Simulation summary

Crystal & Symmetry & Case & Functional & Remark & Highest zone-center phonon frequency [cm⁻¹] & experimental value \\
\hline
tetragonal PtAu4 & No. 87 & -0.75% biaxial strain in the (100) plane & PBEsol & without LO-TO splitting & 146 & - \\
rhombohedral Cd4Zn3S6Se & No. 160 & - & HSE06 & without LO-TO splitting & 332 & - \\
alpha-PbO2-type GeO2 & - & +5.4% shear strain between [001] and [010] & HSE06 & without LO-TO splitting & 841 & unstrained GeO2 (rutile-type, P42/mnm): highest zone-centre phonon = 873 cm⁻¹ (300 K, micro-Raman spectroscopy) \\
trigonal YTiAu2Ge2 & No. 156 & - & PBEsol & without LO-TO splitting & 215 & - \\
rhombohedral Cd3ZnSe4 & No. 160 & at 2 GPa & Stillinger-Weber (force field) & without LO-TO splitting & 322 & - \\
orthorhombic Hf3NbC4 & No. 65 & - & MACE-MPA-0 (machine-learned potential) & without LO-TO splitting & 708 & - \\
monoclinic Hg3ZnTe4 & No. 6 & -3.6% uniaxial strain along [100], other dimensions held & Stillinger-Weber (force field) & without LO-TO splitting & 264 & - \\
double perovskite Sr2AlNbO6 & - & -1% biaxial strain in the (110) plane & PBEsol & without LO-TO splitting & 856 & - \\
rhombohedral Sn3S & No. 167 & - & HSE06 & without LO-TO splitting & 148 & - \\
tetragonal FeCo2Al4 & No. 139 & - & MACE-MPA-0 (machine-learned potential) & without LO-TO splitting & 385 & - \\
marcasite-type FeSe2 & - & - & PET-OMAD-S (machine-learned potential) & without LO-TO splitting & 304 & - \\
tetragonal Hf3TiRh2 & No. 99 & - & PBEsol & without LO-TO splitting & 264 & - \\